Hg3TeS2 (Cc) by r2SCAN+rVV10 -> bulk modulus K 54 GPa
La3Ni2In7 (Cmmm) by DFT (r2SCAN) -> bulk modulus K 68 GPa
Y3NiAlS7 (P63) by DFT (r2SCAN) -> bulk modulus K 68 GPa
ZnAlON (Pmn21) by DFT (r2SCAN) -> bulk modulus K 179 GPa
Ce3As2N2 (R-3m) by DFT (r2SCAN) -> bulk modulus K 95 GPa
monoclinic GaTe by r2SCAN+rVV10 -> bulk modulus K 24 GPa [measured: bulk modulus 30 GPa (lattice constants under pressure)]
BaAl2Te4 (P4/nbm) by r2SCAN+rVV10 -> bulk modulus K 26 GPa
SrV4O8 (C2/m) by r2SCAN+U -> bulk modulus K 83 GPa
Zr2Co17 (R-3m) by DFT (r2SCAN) -> bulk modulus K 190 GPa
LiSc2O3 (C2/m) by DFT (r2SCAN) -> bulk modulus K 151 GPa
SnMo6Se8 (R-3) by DFT (PBEsol) -> bulk modulus K 71 GPa
NiAsO3 (P1) by r2SCAN+U -> bulk modulus K 99 GPa